Simulation summary

At the PBEsol level, rock-salt ThC [Fm-3m] shows a heat of formation of -0.3 eV per atom. As measured, ThC (Fm-3m) has a formation enthalpy of -0.6418 eV/atom (298 K, standard enthalpy of formation).
At the rev-vdW-DF2 level, iron disilicide [Cmce, #64] shows a magnetization M of 0.0 μ_B/atom.
According to revPBE, Rb3Ta2AsS11 [Cc] (remark: it relaxed far from the starting structure) has a V/N of 33 Å3/atom. In experiments on Rb3Ta2AsS11 (Cc), the volume is 25.67 Å³/atom (100 K, diffraction).
At the PBE+D3, Reuss's bound, as under hydrostatic pressure level, CuSe3Br [Pmna, #53] shows a compression modulus of 18 GPa.
At the r2SCAN+D4 level, C14 Laves phase TiCr2 shows a magnetization M of 0.0 μ_B/atom.
At the r2SCAN level, CsCl-type ScPd shows an a-axis lattice constant of 3.299 Å. In experiments on it, a = 3.283 Å (experimental lattice constant quoted from earlier work).
At the BLYP level, NaCl-type calcium selenide shows a G_iso of 30.8 GPa, an isotropic Young's modulus of 75.0 GPa, an aggregate Poisson's ratio of 0.219, a single-crystal elastic constant C11 of 92.4 GPa, a single-crystal elastic constant C12 of 20.5 GPa and a single-crystal elastic constant C13 of 20.5 GPa.
At the vdW-DF3-opt2 level, B2 ZrRu [Pm-3m] shows a heat of formation of -0.7 eV per atom. When it is measured, the formation enthalpy is -137 kJ/mol (calorimetry).
At the PBE+D3 level, orthorhombic copper germanate shows a spin magnetic moment of Cu of 0.57 μ_B.
According to r2SCAN+D4, chalcopyrite copper gallium telluride has a single-crystal elastic constant C33 of 81.1 GPa, a single-crystal elastic constant C44 of 38.2 GPa and a single-crystal elastic constant C66 of 38.6 GPa.
At the BEEF-vdW level, Ti2AlN MAX phase shows a single-crystal elastic constant C33 of 291 GPa, a single-crystal elastic constant C44 of 128 GPa and a single-crystal elastic constant C66 of 121 GPa.
According to r2SCAN, C15 NbCo2 has a spin magnetic moment of Nb of 0.28 μ_B.
According to r2SCAN+D4, C15 GdFe2 [Fd-3m] has a heat of formation of 0.0 eV per atom. Measurements on it find a formation enthalpy of -34.79 kJ/mol, or -0.1202 eV/atom (298 K, solution calorimetry in molten Al).
According to r2SCAN+D4, orthorhombic samarium orthoaluminate has a single-crystal elastic constant C33 of 414 GPa, a single-crystal elastic constant C44 of 153 GPa and a single-crystal elastic constant C66 of 151 GPa.
According to revTPSS, Magnéli phase V5O9 has a V/N of 10 Å3/atom. Experiment gives it a volume of 10.00 Å³/atom (diffraction).
According to r2SCAN+D3, triclinic copper(II) tungstate (remark: in its own antiferromagnetic order) has a magnetization M of 0.0 μ_B/atom.
According to PBE, CaAl2Si2O7(OH)2·H2O [Cmcm] has a heat of formation of -2.3 eV per atom. Experimentally, CaAl2Si2O7(OH)2·H2O (Cmcm) has a formation enthalpy of -4869.1 kJ/mol for CaAl2Si2O7(OH)2(H2O) (lawsonite, 298 K).
At the PBEsol level, B2 HfRh shows an a-axis lattice constant of 3.229 Å. In experiments on HfRh (Pm-3m), a = 3.227 Å (CsCl type, X-ray diffraction).
According to r2SCAN, Tl3TaS4 [I-43m, #217] has a V/N of 29 Å3/atom. When it is measured, the volume is 28.20 Å³/atom (diffraction).
At the PBE+D3, Reuss's bound, as under hydrostatic pressure level, gadolinium iron borate [R32, #155] (remark: D3 may have made this false) shows a compression modulus of 153 GPa.
At the vdW-DF3-opt2 level, potassium tetracyanocadmate [Fd-3m, #227] shows a heat of formation of -0.1 eV per atom.
According to LC-ωPBE, M'-yttrium tantalate [P2/c, #13] (structure from r2SCAN relaxation) has a calculated minimum direct band gap of 11.83 eV. Measurements on YTaO4 (C2/c) find a band gap of 5.0 eV (transmittance).
At the r2SCAN0 level, HgIn2S4 [Fd-3m] shows a calculated energy gap of 2.5 eV. Experimentally, it has a band gap of 2.0 eV (spinel, 300 K, direct, optical).
At the r2SCAN+D3 level, zinc-blende cuprous chloride [F-43m, #216] shows a maximum phonon frequency at Γ with the non-analytical term correction of 202 cm^-1 and a longitudinal optical phonon frequency at the Γ point of 202 cm^-1. When CuCl (F-43m) is measured, the zone-centre LO phonon is 207 cm⁻¹ (zincblende).